First-principles data

Compound; Space group; Functional; Mean atomic volume [Å3/atom]; experimental value
MgZnMn₄S₈ (magnesium zinc manganese sulfide); I4̄m2; DFT (r2SCAN); 18.8; -
Y-Mg-Pt compound Y₃MgPt₈; R3m; DFT (r2SCAN); 18.3; -
TiTaB₂ (titanium tantalum boride); Amm2; DFT (r2SCAN); 10.9; -
Ba₂AuPaS₅ (barium gold protactinium sulfide); Cmc2₁; r²SCAN+rVV10; 26.0; -
Ca-Ni-Zn compound CaNiZn; P6₃/mmc; DFT (r2SCAN); 19.5; -
α-TbB₃O₆; -; DFT (r2SCAN); 9.6; volume 9.72 Å³/atom (293 K, diffraction)
Fr₂PuO₃ (francium plutonium oxide); Cmc2₁; r²SCAN+U; 25.0; -
GeB₄O₇; Pmn2₁; DFT (r2SCAN); 8.3; -
Ba₃MgW₂O₉ (barium magnesium tungsten oxide); C2; r²SCAN+U; 13.5; -
SnSb₆Te₁₀; R3̄m; r²SCAN+rVV10; 32.7; -
HfZr₂N₃ (hafnium zirconium nitride); Immm; DFT (r2SCAN); 11.9; -
NaTlPo; P4/nmm; r²SCAN+rVV10; 33.4; -
Na₆ZnSi₂ (sodium zinc silicide); C2/m; DFT (r2SCAN); 24.3; -
La-Cu-Sn compound LaCu₂Sn; P6₃/mmc; DFT (r2SCAN); 20.8; -
Hg₃ZrS₂Cl₆; P3̄m1; r²SCAN+rVV10; 27.7; Hg3ZrS2Cl6 (P21/c): volume 26.16 Å³/atom (diffraction)
RaCO₃; Pnma; DFT (r2SCAN); 16.6; -
FeRhNbO₆ (iron rhodium niobium oxide); P4₂nm; r²SCAN+U; 10.9; -
Zr2Al3Si2; C2/m; DFT (r2SCAN); 16.7; -
Rb₃TlS₃ (rubidium thallium sulfide); C2/m; r²SCAN+rVV10; 33.9; -
K₄Zn₃SnF₁₂ (potassium zinc tin fluoride); Im3̄m; DFT (r2SCAN); 14.9; -
Hf2AgZn6; P6/mmm; DFT (r2SCAN); 16.2; -
Sc2MgZn3; P-3m1; DFT (r2SCAN); 17.9; -
TiI₃Br; P2₁/m; r²SCAN+rVV10; 41.4; -
LuPd₂Si₂ (lutetium palladium silicide); I4/mmm; DFT (r2SCAN); 16.5; -